Simulation summary

DFT (PBEsol) predicts that BaSrHf2O6 (I-42m) has a computed energy gap of 3.9 eV. HSEsol gives WMo3S3Se5 (P3m1) a computed energy gap of 0.8 eV. hybrid DFT (HSE06) gives chromium trioxide (Ama2) (remark: doubtful: the step to a band edge, which was taken from another method's bands, may not hold here) a computed energy gap of 3.2 eV. As measured, it has a band gap of 2.0 eV. hybrid DFT (HSE06) gives MnZnTe2 (P-3m1) (remark: not the ground state) a computed energy gap of 0.0 eV. In the lab, MnZnTe2 (alloy, F-43m) shows an optical gap of 2.0 eV (UV-vis-NIR absorption edge). r2SCAN+rVV10 predicts that hexagonal boron nitride has a computed energy gap of 4.1 eV. In the lab, it shows a band gap of 5.9 eV (hexagonal, direct). PBE+D3(BJ) gives wurtzite aluminum antimonide (P6_3mc) (+1.5% equibiaxial strain in (0001), other strain components zero) a computed energy gap of 0.9 eV. In the lab, unstrained AlSb (sphalerite, F-43m) shows a band gap of 1.6 eV (298 K). GW (G0W0@PBE) gives wurtzite gallium arsenide a computed energy gap of 0.6 eV. In the lab, GaAs (F-43m) shows a band gap of 1.42 eV (300 K, bulk). DFT-LDA predicts that CaB6 (Pm-3m) (-1.5% uniaxial strain along [001]) has a computed energy gap of 0.0 eV. In experiments on unstrained CaB6 (Pm-3m), the band gap is 1.0 eV. MS2 predicts that Ti4ZnSnN2 (P-6m2) (biaxial ε∥ = +1%, (0001) plane) has a computed energy gap of 0.0 eV. HSE06@PBE gives rhombohedral perovskite BiAlO3 (biaxial ε∥ = -2%, (0001) plane) a computed energy gap of 4.0 eV. HSE06@PBE gives Cd3ZnS2Se2 (Pm) a computed energy gap of 1.8 eV. hybrid DFT (HSE06) predicts that Ba2ZrTiO6 (Fm-3m) has a computed energy gap of 3.8 eV. In the lab, Ba2ZrTiO6 (alloy, Pm-3m) shows a band gap of 3.3 eV (diffuse reflectance). DFT (r2SCAN) predicts that LaPd2Sb2 (P4/nmm) (biaxial ε∥ = +0.5%, (100) plane) has a computed energy gap of 0.0 eV. In experiments on unstrained LaPd2Sb2 (P4/nmm), the band gap is 0 eV (a metal, no gap). DFT (PBEsol) predicts that alpha-Ta5Si3 (I4/mcm) (+1.6% biaxial strain in the (001) plane) has a computed energy gap of 0.0 eV. Experimentally, unstrained Ta5Si3 (I4/mcm) has a band gap of 0 eV (metallic, no gap). DFT (PBE) predicts that an isolated sheet of tin selenide (constrained to the GeSe lattice) has a computed energy gap of 0.7 eV. vdW-DF-cx predicts that TaCo2Ag (P4/mmm) has a computed energy gap of 0.0 eV. DFT (PBE) predicts that K2Zn3N2Te (P6/mmm) (1 GPa) has a computed energy gap of 1.0 eV. HSE06@PBE predicts that MoSeTe (P-6m2) (biaxial ε∥ = -1.5%, (0001) plane) has a computed energy gap of 1.1 eV. RPBE gives Zr2NO (R-3m) (at 10 GPa) a computed energy gap of 0.0 eV. WC gives GaAlAsSb (P3m1) (-0.8% uniaxial strain along [0001]) (remark: doubtful: the gap is so narrow that the bands may be crossed or inverted) a computed energy gap of 0.1 eV. DFT (r2SCAN) predicts that Ta2CS (R-3m) has a computed energy gap of 0.0 eV. vdW-DF2 predicts that CaHfPd10 (P6/mmm) has a computed energy gap of 0.0 eV. GW (G0W0@PBE) gives YSc2InN4 (P4mm) (2.5 GPa) a computed energy gap of 1.2 eV. HSE06@PBE predicts that WSSe (P-6m2) (P-6m2 ordering, 30% unlike pairs) has a computed energy gap of 1.3 eV. Experimentally, WSSe (P3m1) has an optical gap of 1.89 eV (film, 1 layer, 4 K, reflectance contrast and photoluminescence). mBJ gives ScGaO3 (P63/mmc) a computed energy gap of 4.8 eV. DFT (PBEsol) predicts that In4AlN3Sb2 (Cm) has a computed energy gap of 0.0 eV. DFT (PBEsol) gives molybdenum diboride (P6_3/mmc) ([1-100] axis strained uniaxially by +0.75%) a computed energy gap of 0.0 eV. Experiment gives unstrained MoB2 (phase not stated) a band gap of 0 eV (a metal, no gap). DFT (PBEsol) gives an isolated sheet of gallium telluride (+1.5% uniaxial strain along the shortest lattice vector, other dimensions fixed) a computed energy gap of 1.4 eV. HSE06@PBE gives colquiriite LiCAF a computed energy gap of 10.2 eV. Experiment gives it an optical gap of 11.07 eV (VUV absorption edge at 112 nm). DFT (PBEsol) gives AuInCr4Se8 (F-43m) a computed energy gap of 0.0 eV. DFT (PBEsol) gives InGa3N2As2 (Pm) ([010] axis strained uniaxially by -0.5%) a computed energy gap of 0.0 eV. AM05 gives alpha-cristobalite silica (shear strain of +4.5% between the [001] and [100] directions) a computed energy gap of 5.8 eV. In experiments on unstrained SiO2 (phase not stated), the band gap is 9.2 eV.